Calculations on Al2Co5Ir [Amm2, orthorhombic] with r2SCAN+rVV10 (remark: doubtful: it includes the strain energy of another functional's geometry) yield a formation energy of -0.20 eV per atom.

Calculations on BeNa2P2Pb [P3m1, trigonal] with SevenNet-l3i5 (machine-learned potential) yield a lowest optical phonon at the zone centre (negative if imaginary) of 45.82 cm⁻¹.

Calculations on Al2MgO6Pb [P-3m1, trigonal] with vdW-DF-cx yield a calculated band gap of 0.00 eV.

Calculations on Al3GaO4 [C2, monoclinic] (+2% equibiaxial strain in (001), other strain components zero) with DFT (PBEsol) (remark: doubtful) yield a mean electron effective mass of 0.89 electron masses.

With DFT (PBEsol), we obtain for RuTi4Zn [P4/mmm, tetragonal] a formation energy of -0.34 eV per atom.

With MACE-MPA-0 (machine-learned potential), we obtain for CuGa3La [I4mm, tetragonal] (uniaxial [110] strain of +2%) a volume of 19.8 Å³ per atom. Experimentally, unstrained CuGa3La (I4mm) has a volume of 19.17 Å³/atom (293 K, diffraction).

With DFT (PBEsol), we obtain for AlCo5Cu [I4mm, tetragonal] (+0.8% equibiaxial strain in (001)) a net magnetic moment of 0.92 μB per atom.

With DFT (PBEsol), we obtain for B2Cu2S3Se [C2, monoclinic] (ordered, space group C2, 42% unlike pairs) a hole mass (harmonic mean over directions) of 0.633 m_e and an energy relative to the C2 order with 50% unlike pairs of 1.555 meV/atom.